Simulation summary

As measured, In (I4/mmm) has a volume of 25.49 Å³/atom (diffraction). With rSCAN, we obtain for In (Fm-3m) a volume of 26.5 Å³ per atom.
With PBE, we obtain for Cs3RbPt2Cl12 (P-4m2) a volume of 32.2 Å³ per atom.
Calculations on Pb3STe2 (Fmmm) with MACE-MPA-0 (machine-learned potential) yield a volume of 32.8 Å³ per atom.
Calculations on SnGeSi8C10 (Pm) with GFN1-xTB (tight binding) yield a volume of 11.6 Å³ per atom.
Calculations on HfTaS2Te2 (P2/m) with rev-vdW-DF2 yield a volume of 24.2 Å³ per atom.
Calculations on Mg5Cd2Se7 (Immm) with r2SCAN yield a volume of 21.3 Å³ per atom.
With PBE, we obtain for vacancy-ordered double perovskite Rb2TeBr6 a volume of 37.9 Å³ per atom.
Calculations on Ag2TaSbO6 (R-3) with AM05 yield a volume of 12.1 Å³ per atom.
Calculations on perovskite BaZrS3 (Pnma) with PET-OMAD-S (machine-learned potential) yield a volume of 24.4 Å³ per atom.
Calculations on BaYbPBr (R3m) with PBE yield a volume of 32.1 Å³ per atom.
With PET-OMat-S (machine-learned potential), we obtain for In3AlGa2N6 (P31m) a volume of 13.7 Å³ per atom.
With PBE+D3(BJ), we obtain for WMoS4 (Pm) a volume of 17.3 Å³ per atom.
Calculations on Si2Se3S (P1) with LDA yield a volume of 25.6 Å³ per atom.
Calculations on TlBi (F-43m) with SevenNet-l3i5 (machine-learned potential) yield a volume of 44.3 Å³ per atom.
With PBEsol, we obtain for LiAgFeNi3O8 (R3m) a volume of 9.9 Å³ per atom.
Calculations on GaAlAs2 (P3m1) with r2SCAN+D4 yield a volume of 22.6 Å³ per atom.
Calculations on chalcopyrite CdSnP2 (I-42d) with r2SCAN yield a volume of 25.5 Å³ per atom.
Calculations on Sn2Si3CGe4 (Cm) with PET-OMat-S (machine-learned potential) yield a volume of 21.7 Å³ per atom.
Calculations on TaNbW2S5O3 (Cm) with r2SCAN yield a volume of 16.2 Å³ per atom.
In experiments on HfCl4 (P2/c), the volume is 27.35 Å³/atom (diffraction). With PBE+D3(BJ), we obtain for HfCl4 (P2/c) a volume of 27.3 Å³ per atom.
With MACE-MPA-0+D3(BJ) (machine-learned potential), we obtain for SrMnO3 (P63/mmc) (remark: not the ground state) a volume of 12.5 Å³ per atom.
With LDA, we obtain for GeSb2Te4 (R3m) a volume of 30.0 Å³ per atom.
When EuO (Fm-3m) is measured, the volume is 17.01 Å³/atom (diffraction). Calculations on EuO (Fm-3m) with PET-OMat-S (machine-learned potential) yield a volume of 16.4 Å³ per atom.
Calculations on In2NAs (Pmn21) with PET-OMat-S+D3(BJ) (machine-learned potential) yield a volume of 21.1 Å³ per atom.